cubic perovskite RbMgF3 | DFT-LDA | volume 12.6 Å³ per atom
Y6ScGaN8 (C2/m) | SevenNet-l3i5 (machine-learned potential) | energy of formation -1.49 eV per atom
Sn2GeSi3N8 (Pm) | DFT (PBE) (remark: doubtful) | hole mass (harmonic mean over directions) 2.161 m_e
SnSi3CGe3 (Cm), -1.5% biaxial strain in the (001) plane | GFN1-xTB (tight binding) | calculated band gap 0.00 eV
Pb2ZrSnO6 (Amm2), -2% biaxial strain in the (001) plane | DFT (PBEsol) | mean electron mass 0.33 electron masses
B1 MgO | HSE03 | calculated band gap 5.89 eV [experiment: band gap 7.8 eV (magnesia)]
NiAs (F-43m) | DFT (PBE) | volume 18.6 Å³ per atom [experiment: NiAs (P63/mmc): volume 14.07 Å³/atom (diffraction)]
Al2NP (R3m), +1.6% uniaxial deformation along [1-100] | HSE06 hybrid DFT | calculated band gap 0.22 eV
MoRuSi (F-43m) | MACE-MPA-0 (machine-learned potential) | shear modulus (Hill average) 75.90 GPa | Young's modulus (Hill average) 204.7 GPa | elastic constant C11 295.8 GPa | elastic constant C12 190.1 GPa | elastic constant C44 96.75 GPa | Poisson's ratio (Hill average) 0.349
LiCuB2C2 (Imm2), +0.8% uniaxial deformation along [001] | PET-OMAD-S (machine-learned potential) | energy relative to the unstrained cell 0.627 meV/atom | uniaxial stress, positive in tension 3.191 GPa
GaAlAsSb (R3m), +3% (0001) biaxial strain | DFT (PBEsol) | lattice constant a 4.296 Å | lattice constant c 20.19 Å | density 4.529 g/cm³ | mean distance to the nearest neighbour 2.537 Å | shortest distance from Al to its first shell of neighbours 2.575 Å | longest distance from Al to its first shell of neighbours 2.671 Å
Lu2GaAlO6 (R3), in the In2GaAlO6 lattice | PBEsol+U | calculated smallest direct gap 4.280 eV
Ga2AlSb3 (Cm), Imm2-type ordering | DFT (PBEsol) | volume 28.7 Å³ per atom
AlBN2 (P3m1), -3% biaxial strain in the (0001) plane | PET-OMAD-S (machine-learned potential) (remark: without LO-TO splitting) | top optical phonon 1172 cm⁻¹
LiNbS3 (R-3), +0.75% uniaxial deformation along [1-100] | WC (remark: doubtful) | mean electron mass 0.84 electron masses
TiW (Cmmm), -1% (001) biaxial strain | revPBE (remark: without LO-TO splitting) | top optical phonon 234 cm⁻¹
ordered W0.5Mo0.5O3 (P4cc), -0.8% (001) biaxial strain | DFT (PBEsol) | lattice constant a 5.158 Å | lattice constant c 7.999 Å | density 5.864 g/cm³ | mean distance to the nearest neighbour 1.809 Å | shortest distance from W to its first shell of neighbours 1.748 Å | longest distance from W to its first shell of neighbours 1.894 Å
ZrGa (Pnma) | WC | density of states within about 0.2 eV of the Fermi level 0.559 states/eV per atom
Mg2ZnO3 (P-3m1), +2% uniaxial deformation along [0001] | DFT-LDA | energy relative to the unstrained cell 3.571 meV/atom | uniaxial stress, positive in tension 6.269 GPa
4H-SiC (P6_3mc), +0.8% (0001) biaxial strain | GW (G₀W₀@PBE) | calculated band gap 3.06 eV [experiment: unstrained SiC (4H polytype, P63mc): band gap 3.26 eV]
Fe (I4/mmm), +1.6% uniaxial deformation along [100] | r2SCAN meta-GGA | net moment 0.00 μB per atom [experiment: Fe (bct, I4/mmm): saturation moment per atom 2.2 μB (40 K, 0.8 nm film on MgO(001), Au capped, polarised neutron reflection)]
YNiAl (P-62m) | PET-OMat-S (machine-learned potential) | energy of formation -0.61 eV per atom
HfZr2Ti2N5 (R3m), +2.4% (0001) biaxial strain | DFT (PBEsol) | strain normal to the (0001) plane -1.911 %
Pb2RuTiO6 (I4/m) | DFT (PBEsol) | density of states within about 0.2 eV of the Fermi level 0.320 states/eV per atom | spin polarisation near the Fermi level -51.68 % | largest spin moment on one atom 1.304 μB